Simulation summary

Mg2Si (Fm-3m), using the r²SCAN-relaxed structure; r2SCAN with independent particles and HSE06's gap, where absorption reaches 1 per μm (remark: by direct transitions alone, 1.98 eV above the indirect gap); calculated optical band gap: 2.54 eV [expt.: band gap = 0.78 eV (optical indirect gap)]
TlInP2Se6 (P-1), on the r2SCAN+rVV10 structure; r2SCAN+rVV10 with independent particles and HSE06's gap, where absorption reaches 1 per μm (remark: by direct transitions alone, 0.27 eV above the indirect gap); calculated optical band gap: 2.45 eV
Na3WO4Cl (P4/nmm), on the r2SCAN structure; G0W0 and the Bethe-Salpeter equation, for the lowest exciton, which may be dark or indirect; calculated optical band gap: 5.60 eV
Ag2KPS4 (I-42m), using the r²SCAN-relaxed structure; r2SCAN with independent particles and HSE06's gap, where absorption reaches 1 per μm (remark: by direct transitions alone, 1.16 eV above the indirect gap); calculated optical band gap: 3.43 eV [expt.: band gap = 2.92 eV (powder, optical absorption edge)]
Ga5O12Y3 garnet, using the r²SCAN-relaxed structure; r2SCAN with independent particles and HSE06's gap, where absorption reaches 1 per μm; calculated optical band gap: 5.36 eV [expt.: optical gap = 5.5 eV (295 K, absorption onset)]
BaI4O12Pd (P1), using the r²SCAN-relaxed structure; r2SCAN with independent particles and HSE06's gap, where absorption reaches 1 per μm (remark: by direct transitions alone, 0.09 eV above the indirect gap); calculated optical band gap: 3.95 eV [expt.: band gap = 1.97 eV (UV-vis diffuse reflectance)]
NiO6Ta2 (P42/mnm), r2SCAN+U relaxed structure; r2SCAN+U with independent particles and HSE06's gap, where absorption reaches 1 per μm (remark: by direct transitions alone, 0.24 eV above the indirect gap); calculated optical band gap: 4.66 eV
wurtz-kesterite Li2Se4SnZn, using the r²SCAN-relaxed structure; r2SCAN with independent particles and HSE06's gap, where absorption reaches 1 per μm; calculated optical band gap: 2.63 eV [expt.: band gap = 2.0 eV (powder, diffuse reflectance)]